DFT results

| formula | space group | case | method | remark | result | measured |
|---|---|---|---|---|---|---|
| Hf3InN | Pm-3m | - | r²SCAN | - | density 12.50 g/cm³; energy above competing phases 165 meV/atom; cohesive energy 6.05 eV/atom; states at Fermi level 0.57 per eV per atom | - |
| barium hexafluoroplatinate(IV) | R3̄, #148 | - | derived from G₀W₀@HSE06 | - | widening of HSE06's gap by G0W0 2.50 eV | - |
| NbMn6Ge6 | P6/mmm | - | r²SCAN | - | density 7.88 g/cm³; energy above competing phases 30 meV/atom; cohesive energy 3.96 eV/atom; states at Fermi level 0.24 per eV per atom | - |
| ThCr2Si2 | I4/mmm | - | r²SCAN | - | formation energy -0.6 eV per atom | - |
| α-trisilicon tetranitride | - | (101̄0) face | r²SCAN | - | surface energy 3.0 J/m² | Si3N4 (phase not stated): mean surface energy = 1.8 J/m² (powder, clean, not oxidised) |
| C15 Ni₂Ca | - | - | r²SCAN | - | density 5.80 g/cm³; energy above competing phases -4 meV/atom; cohesive energy 3.92 eV/atom; states at Fermi level 0.74 per eV per atom | - |
| Sr2NiWO6 | I4/m | - | r²SCAN | not an altermagnet | spin polarisation of a current along its best direction 0.00 %; largest altermagnetic splitting 0.00 eV; mean altermagnetic splitting 0.000 eV | - |
| V₄Sr₄O₁₁ | Pm, #6 | - | r2SCAN+U+rVV10 | - | volume 12 Å³ per atom | - |
| Sc2GeTe4 | C2/m | - | r2SCAN+rVV10 | the crystal is unstable | energy to give off solid Te -0.23 eV per Te atom | - |
| IrScO₄ | P2₁/c, #14 | - | r²SCAN | - | volume 11 Å³ per atom | - |
| orthorhombic ZnSnN2 | Pna21 | (110) surface | r2SCAN+rVV10 | - | work function 5.1 eV | ZnSnN2 (Pna21): work function = 4.04 eV (film, (001) face, UPS) |
| ZnSrAsF | P4/nmm, #129 | - | HSE | - | theoretical least direct gap 1.51 eV | - |